Simulation summary

Cd7HgSeTe7 (space group R3m)
functional: SevenNet-0 (machine-learned potential)
V/N: 35.7 A^3/atom

C10H14MgN4O8 (space group P-1), under an applied pressure of 2 GPa
functional: HSE06+D3
V/N: 8.5 A^3/atom
measured: C10H14MgN4O8 (P-1) at ambient pressure: volume 9.69 Å³/atom (293 K, diffraction)

Ir2P2Sr (space group I4/mmm), +3% axial strain in the [110] direction
functional: optB86b-vdW
V/N: 18.8 A^3/atom

C2F4 (space group P2_1/c), under an applied pressure of 6 GPa
functional: rev-vdW-DF2
V/N: 9.8 A^3/atom

Li3Ru2Y (space group P6/mmm)
functional: PET-OMat-S (machine-learned potential)
V/N: 16.4 A^3/atom

Al2B2NiV2 (space group Cmmm), -3% equibiaxial strain in (001)
functional: DFT-PBEsol
V/N: 10.1 A^3/atom

Ti2Co3Al3 (space group P4mm)
functional: DFT-r2SCAN
V/N: 13.1 A^3/atom

Co7Ti3 (space group C2/m), under an applied pressure of 10 GPa
functional: DFT-PBEsol
V/N: 10.8 A^3/atom

Ag2Al3Cu4Pt (space group P3m1)
functional: BEEF-vdW
V/N: 16.7 A^3/atom

Hg5SSeTe3 (space group R3m), -0.8% equibiaxial strain in (0001)
functional: DFT-r2SCAN
V/N: 32.2 A^3/atom

HfO8TaTi2 (space group C2/m), +1.5% equibiaxial strain in (001)
functional: DFT-r2SCAN
V/N: 11.5 A^3/atom

Ti5CuNi2 (space group I4/mmm)
functional: MACE-MPA-0 (machine-learned potential)
V/N: 14.4 A^3/atom

Cs3NaSe4 (space group Immm)
functional: DFT-PBEsol
V/N: 38.3 A^3/atom

AgAuIn2Pd2 (space group P3m1)
functional: DFT-PBEsol
V/N: 17.1 A^3/atom

GaInSSe (space group Pmn2_1), -1% equibiaxial strain in (001)
functional: DFT-PBEsol
remark: doubtful: it relaxed to a cell whose proportions differ from the given one's by over 8%
V/N: 22.2 A^3/atom

Cr2Fe (space group P-3m1)
functional: PET-OMat-S (machine-learned potential)
V/N: 11.4 A^3/atom

CuDyOSe (space group P4/nmm), -1.5% equibiaxial strain in (100)
functional: DFT-PBEsol
V/N: 15.6 A^3/atom

GaNb6Sn (space group Pm-3)
functional: N12
V/N: 17.6 A^3/atom

BeCl6GeKNa (space group R3)
functional: DFT-PBEsol
V/N: 27.4 A^3/atom

Ti2V2C3 (space group R3m), +2% biaxial strain in the (0001) plane
functional: GFN1-xTB (tight binding)
V/N: 10.1 A^3/atom

Bi2Mg2O8Sr (space group R-3)
functional: DFT-PBEsol
V/N: 13.8 A^3/atom

AlGaO2Sc6 (space group Fmmm), -1.5% axial strain in the [010] direction
functional: DFT-PBEsol
V/N: 16.4 A^3/atom

Hf6Sn2As (space group P-62m)
functional: PET-MAD-S 1.6 (machine-learned potential)
V/N: 21.0 A^3/atom

Mo4Pd4Ti3V (space group Amm2)
functional: DFT-r2SCAN
V/N: 15.2 A^3/atom